First-principles data

Calculations on Al5N4As (R-3m) with DFT (PBEsol) yield a V/N of 10.3 Å3/atom.
Calculations on Ga6InAs6Sb (R3m) (under 4 GPa pressure) with SOGGA yield a V/N of 22.8 Å3/atom.
Experimentally, C7H3F2N (P21/m) at ambient pressure has a volume of 11.80 Å³/atom (172 K, diffraction). With PET-OMat-S+D3(BJ) (machine-learned potential), we obtain for C7H3F2N (P21/m) (under 6 GPa pressure) a V/N of 9.1 Å3/atom.
Calculations on LaTiSbO6 (P312) with r2SCAN meta-GGA yield a V/N of 13.6 Å3/atom.
Calculations on ordered AlP0.2Sb0.8 (I-4) with HSE06 hybrid DFT yield a V/N of 27.3 Å3/atom.
With r2SCAN meta-GGA, we obtain for NiLuC2 (P4/nmm) a V/N of 10.9 Å3/atom.
Calculations on WCo5Si4 (P4/mmm) with r2SCAN meta-GGA yield a V/N of 10.9 Å3/atom.
With HSE06 hybrid DFT, we obtain for PtPdV6Si4 (Pm) (-1% uniaxial strain along [010]) a V/N of 13.2 Å3/atom.
Calculations on K2TiBr4I2 (C2/m) with DFT (PBEsol) yield a V/N of 33.2 Å3/atom.
Calculations on HgPb3S2Se2 (R3m) with PET-MAD-S 1.6 (machine-learned potential) yield a V/N of 26.7 Å3/atom.
With DFT (PBEsol), we obtain for HgAg2SiS2Se2 (Fmm2) a V/N of 23.5 Å3/atom.
With r2SCAN meta-GGA, we obtain for CdSn2Pb3Te6 (C2/m) a V/N of 32.9 Å3/atom.
Calculations on CdCuAgSiSe4 (I-4) with HSE06 hybrid DFT yield a V/N of 24.2 Å3/atom.
Calculations on NbNi2 (Fd-3m) with PET-OMat-S (machine-learned potential) yield a V/N of 13.0 Å3/atom.
Calculations on MnNb2Se4 (C2/m) (spin-paired calculation) with DFT (PBEsol) yield a V/N of 17.7 Å3/atom.
With DFT (PBEsol), we obtain for PbMgS2 (P3m1) (at 2 GPa) a V/N of 26.5 Å3/atom.
Calculations on RhMnZr2 (Cmmm) with BEEF-vdW yield a V/N of 17.1 Å3/atom.
With r2SCAN meta-GGA, we obtain for Sn4Cu3Co (P4/mmm) a V/N of 17.5 Å3/atom.
With SCAN+rVV10, we obtain for Hf2NiFeO6 (R3) a V/N of 11.2 Å3/atom.
Calculations on Cu3Ag2Co2 (R3m) (under 6 GPa pressure) with EAM (force field) yield a V/N of 12.9 Å3/atom.
With r2SCAN meta-GGA, we obtain for CuZn5 (P4/mmm) a V/N of 13.7 Å3/atom.
Calculations on CsKLiSb (P21/m) with PET-MAD-S 1.6+D3(BJ) (machine-learned potential) yield a V/N of 37.6 Å3/atom.
Calculations on HgCu2SiSeTe3 (Cm) (+1% equibiaxial strain in (100)) with r2SCAN meta-GGA yield a V/N of 27.0 Å3/atom.
With HSE06 hybrid DFT, we obtain for BaAl2TiO6 (R3) (R3 order with 67% unlike pairs) a V/N of 13.4 Å3/atom.
Calculations on MgC2 (P42/mnm) (+0.75% biaxial strain in the (110) plane) with r2SCAN meta-GGA yield a V/N of 12.8 Å3/atom.
Calculations on SbAs3Te6 (P21/m) (+2.4% equibiaxial strain in (001)) with HSE06 hybrid DFT yield a V/N of 32.5 Å3/atom.
With TM, we obtain for Pd2YCaAs2 (P-3m1) a V/N of 20.3 Å3/atom.
With DFT (PBEsol), we obtain for Ni3CoFe2Mn2 (Fmmm) (remark: doubtful: the cells may differ in a second way, such as a distortion that only some of them made, so their differences needn't come from the stated change) a V/N of 10.7 Å3/atom.
With PET-MAD-S 1.6 (machine-learned potential), we obtain for ordered Cd0.125Zn0.875S0.875Se0.125 (P3m1) a V/N of 20.6 Å3/atom.
With HSE06 hybrid DFT, we obtain for AlO (Imm2) (-3% equibiaxial strain in (010)) a V/N of 14.0 Å3/atom.
Measurements on In (I4/mmm) find a volume of 26.02 Å³/atom (diffraction). Calculations on In (Pm-3n) with r2SCAN meta-GGA yield a V/N of 27.0 Å3/atom.
Calculations on ilmenite-type ZnTiO3 (R-3) (+1% uniaxial strain along [0001]) with rigid-ion Morse (force field) yield a V/N of 10.4 Å3/atom.